Calculated properties

When In3Al3PAs5 (Cm) is calculated with PET-MAD-S 1.6 (machine-learned potential), the bulk modulus B is 63 GPa.
When SrHf2W2S6 (P4/mmm, No. 123) is calculated with PET-OMAD-S (machine-learned potential), the bulk modulus B is 102 GPa.
As measured, TaC (Fm-3m) has a bulk modulus of 344 GPa (room-temperature experiment of Brown et al. 1966). We ran LDA on rock salt tantalum(IV) carbide and found that its bulk modulus B is 361 GPa.
In experiments on Mg (P63/mmc), the bulk modulus is 35.6 GPa (hcp, 298 K, annealed). When alpha-elemental magnesium is calculated with PBEsol, the bulk modulus B is 38 GPa.
We ran PBE+D3(BJ) on ordered AlSe0.5S0.5 (P-3m1, No. 164) and found that its bulk modulus B is 33 GPa.
We ran PBE on spinel cadmium indium oxide and found that its bulk modulus B is 127 GPa.
We ran PBEsol on Cs2AgScCl6 (P4/mmm) and found that its bulk modulus B is 23 GPa.
We ran SevenNet-l3i5 (machine-learned potential) on TiVSiGe (Pmm2) (remark: doubtful: it relaxed to a cell whose proportions differ from the given one's by over 8%) and found that its bulk modulus B is 153 GPa.
We ran PBEsol on ordered Cd0.5Zn0.5Se (R3m, No. 160) and found that its bulk modulus B is 57 GPa.
We ran PBE on SrCd3O4 (Pm-3m, No. 221) (at the lattice parameters of SrEu3O4) and found that its bulk modulus B is 56 GPa.
We ran revPBE on NbSF2 (P4/mmm, No. 123) and found that its bulk modulus B is 100 GPa.
When Hf3NiSi4 (Pm, No. 6) is calculated with PET-OMat-S (machine-learned potential), the bulk modulus B is 117 GPa.